Within r²SCAN+D3(BJ), a C-on-N substitution (C_N) (site 2 of 8) in indium aluminum nitride (InAl7N8) in Pm, monoclinic (1 out of 16) (remark: doubtful: the moment doesn't fit the electron count, so bands are partly filled on this k-mesh) is found to have a net magnetic moment of the simulation cell (spin only) of 0.875 μB and a largest local spin magnetic moment μ_spin of 0.439 μB. Within hybrid DFT (HSE06), Sc6As3PS2 in C2/m, monoclinic is found to have a DOS within ~0.4 eV of E_F of 0.246 states/eV per atom. intermetallic MoAl12 in Im-3, cubic was studied in hybrid DFT (HSE06) (remark: doubtful), where its DOS within ~0.4 eV of E_F equals 0.252 states/eV per atom. A (10-10)-oriented surface of intermetallic RhCo3Pt2 in P-3m1, trigonal (film thickness 9.2 Å) was studied in DFT (r2SCAN), where its work function φ equals 4.92 eV. Within hybrid DFT (HSE06), a (010)-oriented surface of scandium telluride (Sc2Te3) in P2_1/m, monoclinic (film thickness 6.1 Å) is found to have an IP of 5.57 eV. InGa2Al5N8 in C222 was studied in DFT (PBEsol), where its median ħω of optical transitions equals 7.540 eV. Within DFT (PBEsol), beryllium mercury magnesium telluride (Be3HgMg2Te6) in Cm, monoclinic is found to have a calculated energy band gap of 0.98 eV. Within DFT (r2SCAN), a neutral S monovacancy (V_S) in FeNaS2O8 in C2/m, monoclinic (36-site supercell) (remark: not the ground state; doubtful) is found to have a net magnetic moment of the simulation cell (spin only) of 15 μB. Within MEAM (force field), a (311)-oriented surface of L12 PtFe3 in Pm-3m, cubic (film thickness 6.6 Å) is found to have a surface energy of 2.71 J/m2. Within DFT (PBEsol), intermetallic Zr3Al2 in P4_2/mnm, tetragonal is found to have a formation enthalpy of -0.40 eV per atom. When it is measured, the formation enthalpy is -245 kJ/mol (tetragonal Al2Zr3 type (tP20), 298 K, solution calorimetry in liquid Al). A (10-11) film of YSi2 (about 8 Å thick, with Ga for the outermost Si) was studied in hybrid DFT (HSE06), where its DOS within ~0.2 eV of E_F equals 0.347 states/eV per atom. intermetallic Zr6CoGa2 in P-62m, hexagonal was studied in WC, where its DOS within ~0.4 eV of E_F equals 1.109 states/eV per atom.